{"formula": "Fe₃MgB₈O₁₆", "sg": "P2", "xc": "r2SCAN+U", "maximum local magnetic moment [Bohr magnetons]": 3.48, "magnetisation μ_0M [T]": 0.00, "E(lowest non-FM order) − E(FM) [meV per magnetic atom]": -10}
{"formula": "CuCo2InTe4", "sg": "I-42m", "xc": "r2SCAN meta-GGA", "maximum local magnetic moment [Bohr magnetons]": 2.22, "magnetisation μ_0M [T]": 0.00, "E(lowest non-FM order) − E(FM) [meV per magnetic atom]": -158}
{"formula": "CoTeCl₅F", "sg": "P1", "xc": "r2SCAN+U", "remark": "the magnetic order is undecided", "maximum local magnetic moment [Bohr magnetons]": 2.59, "magnetisation μ_0M [T]": 0.17, "E(lowest non-FM order) − E(FM) [meV per magnetic atom]": 0.0}
{"formula": "Mo2Mn4ZnAl", "sg": "R-3m", "xc": "GGA-PBE", "maximum local magnetic moment [Bohr magnetons]": 1.15, "magnetisation μ_0M [T]": 0.34, "absolute spin polarisation at the Fermi level [%]": 89, "E(lowest non-FM order) − E(FM) [meV per magnetic atom]": 15}
{"formula": "PdVP₈", "sg": "P3̄1c", "xc": "r2SCAN meta-GGA", "maximum local magnetic moment [Bohr magnetons]": 1.21, "magnetisation μ_0M [T]": 0.08, "absolute spin polarisation at the Fermi level [%]": 62, "E(lowest non-FM order) − E(FM) [meV per magnetic atom]": 38}
{"formula": "LiNi3O4", "sg": "C2/m", "xc": "r2SCAN+U", "maximum local magnetic moment [Bohr magnetons]": 1.66, "magnetisation μ_0M [T]": 0.17, "E(lowest non-FM order) − E(FM) [meV per magnetic atom]": -48}
{"formula": "Mn₂LaC₂", "sg": "I4/mmm", "xc": "r2SCAN meta-GGA", "maximum local magnetic moment [Bohr magnetons]": 1.71, "magnetisation μ_0M [T]": 0.57, "absolute spin polarisation at the Fermi level [%]": 39, "E(lowest non-FM order) − E(FM) [meV per magnetic atom]": 26}
{"formula": "CrKF₃", "sg": "P4/mmm", "xc": "r2SCAN+U", "maximum local magnetic moment [Bohr magnetons]": 3.12, "magnetisation μ_0M [T]": 0.00, "E(lowest non-FM order) − E(FM) [meV per magnetic atom]": -20, "observed": "CrKF3 (monoclinic perovskite (I112/m), C2/m): ordered moment = 3.34 μB (for Cr, 10 K, neutron powder diffraction)"}